DFT results

Cs1 K1 O1 (R3m) by PBEsol (remark: doubtful) → total (electronic + ionic) dielectric constant 9.0
Cu3 Ni1 (Pm-3m) by PBEsol → mean density of states in a window of roughly ±0.2 eV centred on EF 0.585 states/eV per atom, average vF 4.481 10⁵ m/s, unscreened plasma energy averaged over polarisation directions 6.172 eV, orientation-averaged ρλ product 7.766 10⁻¹⁶ Ω m²
Te (P3121), +1.5% shear strain between [0001] and [1-100] by PBEsol (remark: doubtful: it relaxed to a cell whose proportions differ from the given one's by over 8%) → elastic strain energy 1.049 meV per atom, τ 0.707 GPa
C1 Si1 Zr2 (P6_3/mmc) by r2SCAN → mean density of states in a window of roughly ±0.2 eV centred on EF 0.360 states/eV per atom
1T-TaS2 (P-3m1), +3.6% uniaxial strain along [11-20] by optB88-vdW → mean atomic volume 20.1 Å³ per atom; vs lab value: unstrained TaS2 (Fmm2): volume 35.06 Å³/atom (diffraction)
ordered Cd0.6Zn0.4Se0.4Te0.6 (R3m) by r2SCAN → directional harmonic mean hole mass ⟨1/mh*⟩⁻¹ 0.263 m_0
Cs1 Nb1 Te4 Tl2 (I-42m) by HSE06 → calculated band gap Eg 2.19 eV
I1 O3 Rb1 (Pmn2_1) by PBEsol → heat of formation -1.11 eV atom⁻¹
Al3 Cu1 Ti2 (R-3m), (11-20)-plane biaxial strain: +2.25% by LDA → mean atomic volume 15.0 Å³ per atom
Cu1 Pt1 Sr1 Zn1 (R3m), [1-100] axis strained uniaxially by +2.4% by PBEsol → mean density of states in a window of roughly ±0.2 eV centred on EF 0.393 states/eV per atom, average vF 6.138 10⁵ m/s, elastic strain energy 3.874 meV per atom, uniaxial stress σ (positive in tension) 2.361 GPa
Ag1 Ni1 Pt1 Zn1 (I-4m2), same cell size and shape as MgPtNiZn by PBEsol → orientation-averaged ρλ product 9.118 10⁻¹⁶ Ω m², basal-plane ρλ 9.732 10⁻¹⁶ Ω m², ρ0λ along c 8.096 10⁻¹⁶ Ω m²
C1 S14 (R-3m) by HSE06+D3 → softest optical mode frequency at q = 0 (negative if unstable) 27.17 cm-1